Calculated properties

Measurements on unstrained NbC (Fm-3m) find a volume of 11.16 Å³/atom (diffraction). DFT (PBE) predicts that NbC (niobium monocarbide) in No. 216 (+0.75% uniaxial strain along [111]) has a cell volume per atom of 14.1 Å3/atom.
In experiments on Ag3AsSe3 (R3c) at ambient pressure, the volume is 23.06 Å³/atom (diffraction). DFT (PBEsol) predicts that Ag$_3$AsSe$_3$ in No. 161 (at 6 GPa) has a cell volume per atom of 19.5 Å3/atom.
In experiments on InBi (P4/nmm), the volume is 29.88 Å³/atom (diffraction). DFT (PBEsol) predicts that InBi (indium bismuthide) in No. 59 has a cell volume per atom of 29.0 Å3/atom.
SCAN predicts that BiRbS$_2$ in No. 166 has a cell volume per atom of 28.7 Å3/atom.
PET-OMAD-S (machine-learned potential) gives Pt$_2$PdCoGe$_2$Si$_2$ in No. 107 (+0.5% biaxial strain in the (001) plane) a cell volume per atom of 14.3 Å3/atom.
DFT (PBE) gives Ga$_2$InSb$_3$ in No. 186 a cell volume per atom of 32.2 Å3/atom.
PET-OMat-S (machine-learned potential) predicts that Ge$_6$SeTe$_5$ in No. 8 (-1% biaxial strain in the (001) plane) has a cell volume per atom of 27.3 Å3/atom.
DFT (PBE) gives LiNbO3-type ZnGeO3 in R3c (+2% biaxial strain in the (10-10) plane) a cell volume per atom of 10.2 Å3/atom.
As measured, unstrained PbTiO3 (I4/m) has a volume of 14.65 Å³/atom (293 K, diffraction). PET-MAD-S 1.6 (machine-learned potential) predicts that pre-perovskite PTO (+1% uniaxial strain along [001]) has a cell volume per atom of 14.7 Å3/atom.
Experiment gives SiC (R3m) a volume of 10.35 Å³/atom (diffraction). Tersoff (force field) gives 4H-silicon carbide in No. 186 a cell volume per atom of 10.4 Å3/atom.
DFT (PBE) predicts that ordered Na$_{0.5}$Li$_{0.5}$NbSe$_3$ in No. 155 (at 3 GPa) has a cell volume per atom of 22.6 Å3/atom.
rev-vdW-DF2 gives In$_2$SrSbP in No. 186 (+0.5% uniaxial strain along [0001]) a cell volume per atom of 31.0 Å3/atom.
DFT (PBE) predicts that CdAl2CSi in P3m1 (at 3 GPa) has a cell volume per atom of 17.0 Å3/atom.
PET-OMAD-S (machine-learned potential) gives SnSi$_{11}$ in No. 25 a cell volume per atom of 21.0 Å3/atom.
PET-OMAD-S (machine-learned potential) predicts that Be$_3$Cd$_3$SSe$_5$ in No. 156 has a cell volume per atom of 21.7 Å3/atom.
r2SCAN meta-GGA gives In5P2AsSb2 in Cm a cell volume per atom of 29.8 Å3/atom.